Computed values

According to r2SCAN, PbAuSeF (P4/nmm) has an elastic tensor component C13 of 56.85 GPa, an elastic tensor component C33 of 78.82 GPa, an elastic tensor component C44 of 22.79 GPa, a ν (Hill average) of 0.352, a polycrystalline longitudinal sound velocity of 3.132 km/s and an aggregate shear-wave velocity VS of 1.498 km/s. According to PBEsol, Al2Co3Cu (P4/mmm) has an elastic tensor component C13 of 154.7 GPa, an elastic tensor component C33 of 275.5 GPa, an elastic tensor component C44 of 154.0 GPa, a largest atomic spin magnetic moment of 0.548 μ_B, an E_MCA (positive: easy axis, negative: easy plane) of -0.023 meV/atom and a Ku of -0.326 MJ/m³. According to PBEsol, CuCo3W2 (R-3m) (with the lattice vectors of Nb2Co3Cu) has an elastic tensor component C13 of 138.2 GPa, an elastic tensor component C33 of 369.3 GPa, an elastic tensor component C44 of 107.5 GPa, a largest atomic spin magnetic moment of 0.512 μ_B, a ν (Hill average) of 0.280 and a polycrystalline longitudinal sound velocity of 5.291 km/s. According to r2SCAN+rVV10, ordered MnIr2Ga0.5Al0.5 (P4/mmm) has an elastic tensor component C13 of 197.7 GPa, an elastic tensor component C33 of 345.1 GPa, an elastic tensor component C44 of 153.9 GPa, a largest atomic spin magnetic moment of 3.759 μ_B, an orbital moment of the most magnetic element of 0.076 μ_B and a ν (Hill average) of 0.299. According to PBEsol, Al2NiIr2MnSc2 (P-4m2) has an elastic tensor component C13 of 137.7 GPa, an elastic tensor component C33 of 173.7 GPa, an elastic tensor component C44 of 94.90 GPa, a largest atomic spin magnetic moment of 1.987 μ_B, a ν (Hill average) of 0.328 and a polycrystalline longitudinal sound velocity of 5.097 km/s. According to PBEsol, ZnTe (R3m) has an elastic tensor component C13 of 27.62 GPa, an elastic tensor component C33 of 97.82 GPa, an elastic tensor component C44 of 19.98 GPa, a ν (Hill average) of 0.294, a polycrystalline longitudinal sound velocity of 3.778 km/s and an aggregate shear-wave velocity VS of 2.039 km/s. In the lab, ZnTe (F-43m) shows a Poisson's ratio of 0.3 (isotropic average of measured elastic constants) and a longitudinal speed of sound of 3.8 km/s (298 K). According to r2SCAN+D3(BJ), BiSF (P63mc) (on the lattice of BiSeF) has an elastic tensor component C13 of 17.25 GPa, an elastic tensor component C33 of 8.51 GPa, an elastic tensor component C44 of 8.25 GPa, a ν (Hill average) of 0.252, a polycrystalline longitudinal sound velocity of 2.467 km/s and an aggregate shear-wave velocity VS of 1.421 km/s. According to r2SCAN, WMoRu2 (P4/mmm) has an elastic tensor component C13 of 246.6 GPa, an elastic tensor component C33 of 446.6 GPa, an elastic tensor component C44 of 154.4 GPa, a ν (Hill average) of 0.316, a polycrystalline longitudinal sound velocity of 5.978 km/s and an aggregate shear-wave velocity VS of 3.098 km/s. According to PBEsol, ordered MnSe0.2Te0.8 (I-4m2) (remark: not the ground state) has an elastic tensor component C13 of 30.51 GPa, an elastic tensor component C33 of 42.76 GPa, an elastic tensor component C44 of 13.76 GPa, a largest atomic spin magnetic moment of 4.368 μ_B, a ν (Hill average) of 0.367 and a polycrystalline longitudinal sound velocity of 3.116 km/s. At the BEEF-vdW level, CaSrNI (R-3m) shows an elastic tensor component C13 of 18.81 GPa, an elastic tensor component C33 of 83.23 GPa, an elastic tensor component C44 of 22.65 GPa, a ν (Hill average) of 0.252, a polycrystalline longitudinal sound velocity of 4.257 km/s and an aggregate shear-wave velocity VS of 2.451 km/s. According to HSE06, AuSi (P63/mmc) has an elastic tensor component C13 of 74.04 GPa, an elastic tensor component C33 of 227.7 GPa, an elastic tensor component C44 of 10.79 GPa, a ν (Hill average) of 0.419, a polycrystalline longitudinal sound velocity of 3.660 km/s and an aggregate shear-wave velocity VS of 1.368 km/s. According to PBEsol, YMgNaI6 (P312) has an elastic tensor component C13 of 9.01 GPa, an elastic tensor component C33 of 19.21 GPa, an elastic tensor component C44 of 5.82 GPa, a ν (Hill average) of 0.305, a polycrystalline longitudinal sound velocity of 2.364 km/s and an aggregate shear-wave velocity VS of 1.253 km/s. According to r2SCAN, Pb4SSe2Te (P4/mmm) has an elastic tensor component C13 of 11.95 GPa, an elastic tensor component C33 of 122.2 GPa, an elastic tensor component C44 of 15.91 GPa, a ν (Hill average) of 0.263, a polycrystalline longitudinal sound velocity of 3.311 km/s and an aggregate shear-wave velocity VS of 1.877 km/s. According to r2SCAN, GaNaAsH (P63mc) has an elastic tensor component C13 of 17.08 GPa, an elastic tensor component C33 of 43.76 GPa, an elastic tensor component C44 of 21.00 GPa, a ν (Hill average) of 0.214, a polycrystalline longitudinal sound velocity of 4.470 km/s and an aggregate shear-wave velocity VS of 2.696 km/s. According to PBEsol, MnY3O (P4/mbm) has an elastic tensor component C13 of 49.00 GPa, an elastic tensor component C33 of 125.2 GPa, an elastic tensor component C44 of 49.27 GPa, a largest atomic spin magnetic moment of 3.452 μ_B, a ν (Hill average) of 0.254 and a polycrystalline longitudinal sound velocity of 4.968 km/s. At the LDA level, Pb3F4Br2 (P-3m1) shows an elastic tensor component C13 of 35.36 GPa, an elastic tensor component C33 of 58.54 GPa, an elastic tensor component C44 of 14.88 GPa and a ν (Hill average) of 0.359. At the PBEsol level, TiCaCl6 (R-3) shows an elastic tensor component C13 of 14.91 GPa, an elastic tensor component C33 of 39.44 GPa, an elastic tensor component C44 of 19.00 GPa, a median ħω of optical transitions of 6.133 eV, a ν (Hill average) of 0.238 and a polycrystalline longitudinal sound velocity of 3.762 km/s. According to PBEsol, PtIr2 (P-3m1) has an elastic tensor component C13 of 215.8 GPa, an elastic tensor component C33 of 603.6 GPa, an elastic tensor component C44 of 157.1 GPa, a ν (Hill average) of 0.291, a polycrystalline longitudinal sound velocity of 5.097 km/s and an aggregate shear-wave velocity VS of 2.768 km/s. At the PBEsol level, IrMo2O6 (P-3m1) (remark: not the ground state) shows an elastic tensor component C13 of 206.6 GPa, an elastic tensor component C33 of 485.5 GPa, an elastic tensor component C44 of 151.3 GPa, a largest atomic spin magnetic moment of 1.293 μ_B, a ν (Hill average) of 0.348 and a polycrystalline longitudinal sound velocity of 6.821 km/s. According to r2SCAN, GaAl4P5 (I-4m2) (on the lattice of GaAl4As5) has an elastic tensor component C13 of 30.08 GPa, an elastic tensor component C33 of 102.7 GPa, an elastic tensor component C44 of 58.80 GPa, a ν (Hill average) of 0.156, a polycrystalline longitudinal sound velocity of 7.029 km/s and an aggregate shear-wave velocity VS of 4.487 km/s. According to GAM, Mg3STe2 (P3m1) has an elastic tensor component C13 of 22.95 GPa, an elastic tensor component C33 of 63.48 GPa, an elastic tensor component C44 of 13.28 GPa, a ν (Hill average) of 0.316, a polycrystalline longitudinal sound velocity of 4.156 km/s and an aggregate shear-wave velocity VS of 2.158 km/s. According to r2SCAN, CuAgCs2Te2 (P-6m2) has an elastic tensor component C13 of 11.25 GPa, an elastic tensor component C33 of 37.46 GPa, an elastic tensor component C44 of 12.85 GPa, a ν (Hill average) of 0.263, a polycrystalline longitudinal sound velocity of 3.011 km/s and an aggregate shear-wave velocity VS of 1.708 km/s. According to PBEsol, ZnSnCl6 (P312) has an elastic tensor component C13 of 26.44 GPa, an elastic tensor component C33 of 74.96 GPa, an elastic tensor component C44 of 17.33 GPa, a ν (Hill average) of 0.304, a polycrystalline longitudinal sound velocity of 4.158 km/s and an aggregate shear-wave velocity VS of 2.208 km/s. At the SG4 level, Ac2NOCl (P3m1) shows an elastic tensor component C13 of 36.23 GPa, an elastic tensor component C33 of 72.39 GPa, an elastic tensor component C44 of 30.22 GPa, a ν (Hill average) of 0.306, a polycrystalline longitudinal sound velocity of 3.646 km/s and an aggregate shear-wave velocity VS of 1.928 km/s.